crystal; symmetry; case; functional; remark; result; experiment
ZnCdAt₄; P222₁; -; DFT (PBEsol); without LO-TO splitting; top zone-centre optical mode 171 1/cm; -
Sr₂H₄SeS₃; Cm; uniaxially strained by -3% along [001], zero transverse strain; evGW0@PBEsol; -; computed smallest valence-to-conduction band gap at the same k-point 5.467 eV; -
TiPd2; I4/mmm; +3% uniaxial strain along [100]; DFT (LDA); without LO-TO splitting; top zone-centre optical mode 220 1/cm; -
AcScWO₆; P312; -; DFT (PBEsol); without LO-TO splitting; top zone-centre optical mode 784 1/cm; -
BaSrLa₂F₁₀; C2; -; HISS+SOC; doubtful: the cell and its end members may not have kept one structure; formation energy referenced to the C2/c phases of BaLaF₅ and SrLaF₅ 2.618 meV per atom; -
Rb2Li2ZrTe4; C222; -; DFT (LDA); -; average electron effective mass 0.87 m_e; -
Ta2VCo2Ru; C2/m; -; WC; -; mean atomic volume 13.6 Å³/atom; -
Hf₂Ta₂CN₂; Imm2; -; PET-OMat-S (machine-learned potential); without LO-TO splitting; top zone-centre optical mode 625 1/cm; -
LiZrRhSi; F4̄3m; -; PET-MAD-S 1.6 (machine-learned potential); -; "modulus of rigidity (Hill average) 53.94 GPa; VRH-averaged elastic modulus E 142.9 GPa; C11 180.0 GPa; C12 113.5 GPa; C44 74.64 GPa; Poisson's ratio νH in the Hill approximation 0.325"; -
Sc₂Zn; I4/mmm; -; DFT (PBEsol); -; mean atomic volume 20.1 Å³/atom; -
1T-vanadium(IV) selenide; -; (0001) biaxial strain, ε = -0.8%; rVV10; -; mean atomic volume 20.6 Å³/atom; -
Li₂SiS₃; Cc; -; SevenNet-l3i5 (machine-learned potential); -; ΔHf -1.05 eV/atom; -
2H-WS2; P63/mmc; +0.75% uniaxial strain along [11-20]; vdW-DF-cx; -; mean atomic volume 17.7 Å³/atom; unstrained WS2 (P63/mmc): volume 17.68 Å³/atom (diffraction)
GaBNAs; P-6m2; -2% biaxial strain in the (0001) plane; HSE06+D3; -; mean atomic volume 16.0 Å³/atom; -
Sn3Ge3Se2Te4; Cm; at 1.5 GPa; r²SCAN+rVV10; -; lowest zone-centre optic mode frequency (negative when imaginary) 44.27 1/cm; -
SrPdSn₃; Fmm2; -; DFT (PBEsol); -; mean atomic volume 25.7 Å³/atom; SrPdSn3 (I4mm): volume 25.77 Å³/atom (diffraction)
Rb₄CdP₂; R3̄m; -; r²SCAN+SOC; -; average electron effective mass 0.28 m_e; -
La4AuGa; P4/mmm; -; DFT (PBEsol); without LO-TO splitting; top zone-centre optical mode 133 1/cm; -
Cd5ZnSeS3Te2; Cm; -; r²SCAN+D4; -; mean atomic volume 27.6 Å³/atom; -
MgLa₂SiO₆; I4/m; -; DFT (r2SCAN); -; "unit cell dimension a 5.375 Å; c-axis lattice parameter 7.649 Å; mass per unit volume 6.406 g cm⁻³; average distance from each atom to its closest neighbor 1.967 Å"; -
Ca₄N₂ClI; P6̄m2; -3% uniaxial strain parallel to [112̄0]; DFT (PBEsol); -; lowest zone-centre optic mode frequency (negative when imaginary) 63.26 1/cm; -
Ra₂YBiO₆; C2/m; -; r²SCANh+SOC; -; computed smallest valence-to-conduction band gap at the same k-point 3.504 eV; -
Pb₆S₂Te₃Se; Amm2; -; TASK; -; computed energy gap 1.29 eV; -
B1 yttrium(III) nitride; -; sheared by +2.4% between the [001] and [110] axes; rVV10; -; "E_strain 3.292 meV per atom; shear stress component 2.942 GPa"; -
RhCuAl₂; P4/mmm; -; MACE-MPA-0 (machine-learned potential); -; ΔHf -0.67 eV/atom; -
LaSeO3Cl; P21/m; -; r²SCAN+D4; -; static dielectric constant 8.8; -
Sc₂AlN₃; Immm; P = 10 GPa; GW (G0W0 from HSE06); -; computed energy gap 1.75 eV; -
pirquitasite (AZTS); I4̄; P = 8 GPa; DFT (PBEsol); without LO-TO splitting; top zone-centre optical mode 379 1/cm; -
Al₄C₂SSe; I4̄; -; mBJ; -; average electron effective mass 0.35 m_e; -
Sc₂TiZnC; P4/mmm; -; MACE-MPA-0 (machine-learned potential); without LO-TO splitting; top zone-centre optical mode 411 1/cm; -
CsNaMgSe₂; I4̄m2; -; PET-OMAD-S (machine-learned potential); -; bulk modulus 20 GPa; -
Pt2Zn2Ga; P-3m1; -; MS1; -; mean atomic volume 16.0 Å³/atom; -